ordered AlTe₀.₅Se₀.₅ in No. 8 by DFT-LDA → computed lowest direct band-gap energy E_dir 0.988 eV
Na3As in P63/mmc by HSE03 → computed lowest direct band-gap energy E_dir 0.595 eV
Ba₂SrSn₃O₉ in No. 164 by HSE06@PBE → computed lowest direct band-gap energy E_dir 2.454 eV
FeNiB2 in Pmn21 by DFT (PBE) → density of states N(E) averaged over approximately EF ± 0.4 eV 0.416 states/eV per atom
NbMo3N4 in P63mc, at 5 GPa by DFT (PBEsol) → computed Eg 0.00 eV
ilmenite CdTiO₃ in No. 148, -1% biaxial strain in the (0001) plane by DFT (PBEsol) → static dielectric constant ε0 20.8; vs measured: unstrained CdTiO3 (R-3): static permittivity = 27 (powder, in the basal plane, infrared reflectance)
MgCdGa₄O₈ in No. 216, +2% uniaxial strain along [110] by MACE-MPA-0 (machine-learned potential) → volume per atom 11.4 Å³ per atom
Sc₂CO in No. 156, on the lattice of Ga2CO by HSEsol → computed Eg 1.98 eV